TlPF6 in R-3m, +0.8% biaxial strain in the (0001) plane
functional: PET-OMat-S (machine-learned potential)
V/N: 16.1 A^3/atom
measured: unstrained TlPF6 (Pa-3): volume 15.64 Å³/atom (diffraction)

AlB2-type HfB2 in P6/mmm, -3% uniaxial strain along [11-20]
functional: PBEsol
V/N: 9.5 A^3/atom
measured: unstrained HfB2 (P6/mmm): volume 9.90 Å³/atom (diffraction)

ZrZnIn2 in P4/mmm
functional: optB88-vdW
V/N: 20.4 A^3/atom

PtS in P42/m, -1.5% biaxial strain in the (001) plane
functional: LDA
V/N: 16.3 A^3/atom
measured: unstrained PtS (P42/mmc): volume 18.36 Å³/atom (diffraction)

NbTi5C6 in P-3m1, under uniaxial strain of -1.5% in the [0001] direction
functional: HISS
V/N: 10.0 A^3/atom

Al5P2As3 in I-4m2
functional: PBE0
V/N: 21.9 A^3/atom

HgAlSCl in P3m1
functional: rVV10
V/N: 26.3 A^3/atom

AgCuMgSiSe4 in I-4
functional: PET-OMat-S (machine-learned potential)
V/N: 24.0 A^3/atom